DFT results

| crystal | space group | system | method | remark | theoretical band gap [eV] | experimental value |
|---|---|---|---|---|---|---|
| tetragonal La4SnBi2 | I-42d | - | r²SCAN+rVV10 | - | 0.0 | - |
| trigonal Ca2SeCl2 | P-3m1 | - | hybrid DFT (HSE06) | - | 4.3 | - |
| monoclinic KCu3Te2 | C2/m | - | hybrid DFT (HSE06) | - | 1.1 | - |
| cubic LiTmCu4 | F-43m | - | DFT (r2SCAN) | 4f levels left out | 0.0 | - |
| NaCl-type SnSe | - | - | DFT (r2SCAN) | - | 0.0 | SnSe (orthorhombic (GeS-type, Pnma)): band gap 0.99 eV (single crystal, 20 K, x-polarised optical absorption) |
| tetragonal TlCuTe2 | I-42d | - | hybrid DFT (HSE06) | - | 0.0 | TlCuTe2 (phase not stated): band gap 0.9 eV |
| monoclinic Bi3AsS3 | P21/m | - | hybrid DFT (HSE06) | without spin-orbit coupling | 0.7 | - |
| tetragonal Cd3BeSe4 | I-42m | - | hybrid DFT (HSE06) | - | 2.1 | - |
| monoclinic Zn8MnAl15O32 | C2/m | - | r²SCANh | - | 2.2 | - |
| Zn2GeO4 | R-3 | - | an optimally tuned hybrid with spin-orbit coupling | - | 5.4 | band gap 4.68 eV |
| monoclinic AsSe2 | C2 | - | hybrid DFT (HSE06) | - | 1.3 | - |
| alpha-LiFePO4 | - | - | hybrid DFT (HSE06) | - | 4.1 | - |
| FeSi31B16P16 | C2 | - | DFT (r2SCAN) | - | 0.7 | - |
| tetragonal Zr4O5N2 | I4cm | no spin | r²SCAN+rVV10 | - | 3.0 | - |
| orthorhombic ordered TlTe0.5S1.5 | Pnma | - | DFT (r2SCAN) | - | 1.5 | smallest direct gap 1.61 eV (UV/Vis/NIR absorption) |
| tetragonal BaMn2V2O8 | I41/acd | - | r²SCAN+U | - | 2.5 | - |
| La2Pd2O5 | P42/m | - | hybrid DFT (HSE06) | - | 2.9 | - |
| Sr5Cd3 | I4/mcm | - | hybrid DFT (HSE06) | - | 0.0 | - |
| half-Heusler TaRhSn | - | - | hybrid DFT (HSE06) | - | 1.6 | - |
| rhodochrosite (MnCO3) | R-3c | - | hybrid DFT (HSE06) | - | 5.5 | - |
| orthorhombic Sr2MgBi2 | Cmc21 | - | r²SCAN+rVV10 | - | 1.0 | - |
| Bi2TeS5 | Pbam | - | HSE06 with spin-orbit coupling | - | 0.1 | - |
| orthorhombic Ca3MoN4 | Pmn21 | - | hybrid DFT (HSE06) | - | 3.8 | - |
| triclinic Li3Ti2V3O10 | P-1 | - | hybrid DFT (HSE06) | - | 2.5 | - |
| SrAlSiH | P3m1 | - | DD-RSH-CAM with spin-orbit coupling | - | 1.1 | optical gap 0.63 eV (at an unstated temperature, by optical absorption) |
| monoclinic La11In8Ga12VO48 | C2 | - | r²SCANh | - | 3.1 | - |
| orthorhombic Ca7Mg24InO32 | Fmmm | - | r²SCAN0 | - | 1.6 | - |
| rhombohedral Bi15Sc16MoS48 | R3 | - | DFT (r2SCAN) | - | 1.7 | - |
| Al4SnO7 | Pmn21 | - | hybrid DFT (HSE06) | - | 4.7 | - |
| monoclinic BaSn3S4 | Pm | - | r²SCAN+rVV10 | - | 1.0 | - |
| orthorhombic SrO3 | Aea2 | - | hybrid DFT (HSE06) | - | 4.5 | - |
| monoclinic CrPt11Ge24 | P2/m | - | DFT (r2SCAN) | - | 0.0 | - |